Computed values

Q: What does r2SCAN+U give for zircon-type ScVO₄ (I4₁/amd)?
A: The mean atomic volume is 11.7 A^3/atom.
Experiment gives it a volume of 11.72 Å³/atom (diffraction).

Task: estimate the r2SCAN+rVV10 result for a Ge₄TeSe₃(100) slab (Pmn2₁).
Answer: depth of the conduction band minimum below the vacuum level in semilocal DFT 3.87 eV and ionization energy (IE) calculated with a semilocal XC functional 4.54 eV